{"formula": "PbSi4C5", "sg": "R3m", "case": "+1% uniaxial strain along [0001]", "xc": "DFT-PBE", "V/N [Å^3/atom]": 12.0}
{"formula": "Ga6P3As2Sb", "sg": "P1", "xc": "DFT-r2SCAN", "V/N [Å^3/atom]": 22.4}
{"formula": "ordered GaP0.5As0.5", "sg": "P3m1", "case": "+2.4% biaxial strain in the (0001) plane", "xc": "GFN1-xTB (tight binding)", "V/N [Å^3/atom]": 24.0}
{"formula": "cubic SrVO3", "sg": "Pm-3m", "case": "at 12 GPa", "xc": "PET-OMat-S (machine-learned potential)", "V/N [Å^3/atom]": 11.2, "lab value": "SrVO3 (Pm-3m) at ambient pressure: volume 11.35 Å³/atom (diffraction)"}
{"formula": "gadolinium dodecaboride", "sg": "Fm-3m", "case": "+1% uniaxial strain along [110]", "xc": "MACE-MPA-0 (machine-learned potential)", "V/N [Å^3/atom]": 8.2}
{"formula": "Hf4ZrCoBi9", "sg": "P4/n", "xc": "DFT-PBE", "V/N [Å^3/atom]": 25.6}
{"formula": "HfZrTiSiO8", "sg": "I-4m2", "case": "-1% biaxial strain in the (110) plane", "xc": "DFT-PBE", "V/N [Å^3/atom]": 11.7}
{"formula": "ordered InTe0.5S0.5", "sg": "Ima2", "case": "at 2 GPa", "xc": "DFT-PBEsol", "V/N [Å^3/atom]": 26.0}
{"formula": "Sn2TiTaO6", "sg": "Pmm2", "xc": "DFT (LDA)", "V/N [Å^3/atom]": 12.4}
{"formula": "RuCoIrPtSi8", "sg": "Pmm2", "xc": "DFT-PBE", "V/N [Å^3/atom]": 14.9}
{"formula": "Au3AgCuIn", "sg": "P-6m2", "case": "at 2.5 GPa", "xc": "PET-OMat-S (machine-learned potential)", "V/N [Å^3/atom]": 17.5}
{"formula": "NaTl-type LiCd", "xc": "DFT-PBEsol", "V/N [Å^3/atom]": 17.8}
{"formula": "SnGe3Si2N8", "sg": "Pm", "case": "+0.5% biaxial strain in the (010) plane", "xc": "DFT-PBE", "V/N [Å^3/atom]": 12.7}
{"formula": "Hf2TiNbN4", "sg": "Pmn2_1", "case": "+1% biaxial strain in the (001) plane", "xc": "DFT-PBE", "V/N [Å^3/atom]": 11.1}
{"formula": "SrPbHfTiO6", "sg": "I-4", "xc": "DFT-PBEsol", "V/N [Å^3/atom]": 12.7}
{"formula": "WC-type niobium mononitride", "sg": "P-6m2", "xc": "DFT-PBEsol", "V/N [Å^3/atom]": 10.7, "lab value": "volume 10.44 Å³/atom (diffraction)"}
{"formula": "MnFe2", "sg": "Fmmm", "case": "+0.8% biaxial strain in the (010) plane", "xc": "MEAM (force field)", "V/N [Å^3/atom]": 12.0}
{"formula": "ordered Ge0.7Si0.3", "sg": "R3m", "xc": "GFN1-xTB (tight binding)", "V/N [Å^3/atom]": 23.6}
{"formula": "w-aluminum nitride", "case": "+1% uniaxial strain along [0001]", "xc": "DFT-PBE", "V/N [Å^3/atom]": 10.7, "lab value": "unstrained AlN (P63mc): volume 10.43 Å³/atom (diffraction)"}
{"formula": "cubic indium(III) nitride", "xc": "TPSS", "V/N [Å^3/atom]": 16.0, "lab value": "InN (P63mc): volume 15.39 Å³/atom (diffraction)"}
{"formula": "ordered Ge0.25Si0.75", "sg": "Fmm2", "xc": "LAK", "V/N [Å^3/atom]": 22.3}
{"formula": "manganese(II) selenide", "sg": "P6_3/mmc", "case": "+0.5% biaxial strain in the (10-10) plane", "xc": "DFT-PBEsol", "V/N [Å^3/atom]": 17.8, "lab value": "unstrained MnSe (P63mc): volume 24.70 Å³/atom (diffraction)"}
{"formula": "trigonal tellurium", "case": "+1.6% biaxial strain in the (0001) plane", "xc": "PBE+D3(BJ)", "V/N [Å^3/atom]": 32.7, "lab value": "unstrained Te (P3121): volume 34.00 Å³/atom (diffraction)"}
{"formula": "Pb3SiC2", "sg": "P3m1", "xc": "rVV10", "V/N [Å^3/atom]": 21.5}